Simulation summary

At the r²SCAN level, Cd$_5$OSe$_4$ (No. 119) (remark: without LO-TO splitting) shows a highest zone-center phonon frequency of 348 cm⁻¹.
At the MACE-MPA-0 (machine-learned potential) level, LaNiAl$_4$Ge$_2$ (No. 166) ((0001) in-plane biaxial strain of +2%) (remark: without LO-TO splitting) shows a highest zone-center phonon frequency of 289 cm⁻¹.
According to r²SCAN, HfNb$_2$Au$_9$ (No. 164) (remark: doubtful: a missing or small moment may come from starting with too little spin, or none; without LO-TO splitting) has a highest zone-center phonon frequency of 143 cm⁻¹.
According to HSE06, ZrAl2 (P6/mmm) (remark: without LO-TO splitting) has a highest zone-center phonon frequency of 410 cm⁻¹.
At the LC-ωPBE level, Li$_2$CaI$_4$ (No. 12) (remark: without LO-TO splitting) shows a highest zone-center phonon frequency of 320 cm⁻¹.
According to N12, MoP (P-6m2) (remark: without LO-TO splitting) has a highest zone-center phonon frequency of 440 cm⁻¹. In experiments on MoP (P-6m2), the highest zone-centre phonon is 409 cm⁻¹ (single crystal, Raman at room temperature).
According to GGA-PBEsol, CaPd2GeSi (I4mm) (remark: without LO-TO splitting) has a highest zone-center phonon frequency of 339 cm⁻¹.
According to r²SCAN, Cu2GeSTeSe (P21) (remark: without LO-TO splitting) has a highest zone-center phonon frequency of 309 cm⁻¹.
According to PET-MAD-S 1.6 (machine-learned potential), Ta3Nb5Au2 (Amm2) (at 8 GPa) (remark: without LO-TO splitting) has a highest zone-center phonon frequency of 219 cm⁻¹.
At the r²SCAN level, Cu4Si (I4/m) (+2.25% uniaxial strain along [001]) (remark: without LO-TO splitting) shows a highest zone-center phonon frequency of 284 cm⁻¹.
According to GGA-PBEsol, Sc$_2$PdCuAl$_4$ (No. 38) (remark: without LO-TO splitting) has a highest zone-center phonon frequency of 381 cm⁻¹.
At the r²SCAN level, cubic cesium silver bismuth bromide ((001) in-plane biaxial strain of +1.5%) (remark: without LO-TO splitting) shows a highest zone-center phonon frequency of 171 cm⁻¹. Experimentally, unstrained Cs2AgBiBr6 (Fm-3m) has a highest zone-centre phonon of 175 cm⁻¹ (single crystal, Raman spectroscopy at 532 nm).
At the PET-OMat-S (machine-learned potential) level, CdAs$_2$ (cadmium diarsenide) (No. 98) (-1.5% strain applied along the [110] axis) (remark: without LO-TO splitting) shows a highest zone-center phonon frequency of 243 cm⁻¹.
According to HSE06+D3(BJ), YBiO$_2$I$_2$ (No. 99) ((001) in-plane biaxial strain of +1%) (remark: without LO-TO splitting) has a highest zone-center phonon frequency of 480 cm⁻¹.
At the GGA-PBEsol level, Sc5YN6 (P2/m) (remark: without LO-TO splitting) shows a highest zone-center phonon frequency of 647 cm⁻¹.
According to r²SCAN, MnAl$_5$ (No. 189) ((0001) in-plane biaxial strain of +0.5%) (remark: without LO-TO splitting) has a highest zone-center phonon frequency of 423 cm⁻¹.
According to GGA-PBEsol, Ba$_2$ZnO$_2$Br$_2$ (No. 12) (in the Sr$_2$ZnO$_2$Br$_2$ lattice) (remark: without LO-TO splitting) has a highest zone-center phonon frequency of 718 cm⁻¹.
According to r²SCAN, Mg$_2$HgZn$_2$Te$_5$ (No. 160) (remark: without LO-TO splitting) has a highest zone-center phonon frequency of 284 cm⁻¹.
At the HSE06 level, PtZn$_2$Ga (No. 194) (remark: without LO-TO splitting) shows a highest zone-center phonon frequency of 236 cm⁻¹.
According to PET-OMAD-S (machine-learned potential), SrCuSn (No. 194) (remark: without LO-TO splitting) has a highest zone-center phonon frequency of 193 cm⁻¹.
At the GGA-PBEsol level, Cd2MgS2Te (P3m1) (remark: without LO-TO splitting) shows a highest zone-center phonon frequency of 297 cm⁻¹.
At the PET-OMAD-S (machine-learned potential) level, SnGeSi (No. 12) ((100) in-plane biaxial strain of -0.8%) (remark: without LO-TO splitting) shows a highest zone-center phonon frequency of 439 cm⁻¹.
At the r²SCAN level, Ba$_2$RuGaO$_6$ (No. 225) (remark: not the ground state; without LO-TO splitting) shows a highest zone-center phonon frequency of 730 cm⁻¹.
According to r²SCAN, Cu$_2$CdTiS$_2$Se$_2$ (No. 5) (remark: without LO-TO splitting) has a highest zone-center phonon frequency of 403 cm⁻¹.
At the GGA-PBEsol level, LaYO$_3$ (lanthanum yttrium oxide) (No. 148) (remark: without LO-TO splitting) shows a highest zone-center phonon frequency of 547 cm⁻¹.
According to GGA-PBEsol, Ba4CaSe5 (I4/mmm) (on the lattice of Ba4CaTe5) (remark: without LO-TO splitting) has a highest zone-center phonon frequency of 173 cm⁻¹.
At the MACE-MPA-0 (machine-learned potential) level, Y2RuAl (P4/mmm) (remark: without LO-TO splitting) shows a highest zone-center phonon frequency of 208 cm⁻¹.
At the GGA-PBEsol level, SnGe$_4$Se$_4$Te (No. 160) ((0001) in-plane biaxial strain of -1.5%) (remark: doubtful: it relaxed to a cell whose proportions differ from the given one's by over 8%; without LO-TO splitting) shows a highest zone-center phonon frequency of 196 cm⁻¹.
According to GGA-PBEsol, CaAg$_2$ (No. 74) (remark: without LO-TO splitting) has a highest zone-center phonon frequency of 193 cm⁻¹.
At the GGA-PBEsol level, Bi2O2Se (I4/mmm) (+4.5% shear strain between [001] and [110]) (remark: without LO-TO splitting) shows a highest zone-center phonon frequency of 433 cm⁻¹.
According to HSE06, CuAgB2S4 (I-4) (-1.2% biaxial strain in the (100) plane) (remark: without LO-TO splitting) has a highest zone-center phonon frequency of 692 cm⁻¹.
At the HSE06 level, GaAl$_2$BAs$_4$ (No. 156) (in the GaAl$_2$BP$_4$ lattice) (remark: without LO-TO splitting) shows a highest zone-center phonon frequency of 703 cm⁻¹.